r2SCAN run on orthorhombic BaAlInSe₂Te₂ [Ama2, orthorhombic] finished: average volume per atom = 34.5 Å³/atom
rev-vdW-DF2 run on trigonal GaAlSeS [P3m1, trigonal] finished: average volume per atom = 23.4 Å³/atom
OFR2 run on trigonal iron aluminum silicide Fe₂AlSi₂ [P-3m1, trigonal] finished: average volume per atom = 12.2 Å³/atom
TM run on orthorhombic nickel disilicide (NiSi₂) [Cmce, orthorhombic] finished: average volume per atom = 12.5 Å³/atom [experimental value: NiSi2 (Fm-3m): volume 13.17 Å³/atom (diffraction)]
SevenNet-l3i5 (machine-learned potential) run on monoclinic BiSO₃F [P2₁/m, monoclinic] finished: average volume per atom = 18.0 Å³/atom
r2SCAN+D3(BJ) run on monoclinic indium aluminum selenide InAlSe₃ [C2/m, monoclinic], at 3 GPa finished: average volume per atom = 24.4 Å³/atom
mBEEF run on ScPdCdZn [F-43m] finished: average volume per atom = 17.4 Å³/atom
LDA run on IrRhCdGa [F-43m] finished: average volume per atom = 14.6 Å³/atom
PBEsol+U run on cubic intermetallic YAg₅ [F-43m, cubic] finished: average volume per atom = 18.8 Å³/atom
r2SCAN+rVV10 run on monoclinic KNaMg₂Sn₄O₁₀F₂ [C2/m, monoclinic] finished: average volume per atom = 15.4 Å³/atom
PBEsol run on Pb2FeNbO6 [P4/mmm] (remark: doubtful) finished: average volume per atom = 12.4 Å³/atom
r2SCAN run on half-Heusler TiPdSn finished: average volume per atom = 19.6 Å³/atom
r2SCAN run on rhombohedral In₂Al₅As₆Sb [R3m, rhombohedral] finished: average volume per atom = 25.2 Å³/atom
SevenNet-l3i5 (machine-learned potential) run on LaPtGe2Al [I4mm] finished: average volume per atom = 20.5 Å³/atom
r2SCAN+rVV10 run on cubic Sc₆Al₂CN [Fm-3m, cubic], +2.4% uniaxial strain along [111] finished: average volume per atom = 17.9 Å³/atom
r2SCAN run on trigonal Tl₆AsPO₈ [P3, trigonal] finished: average volume per atom = 20.8 Å³/atom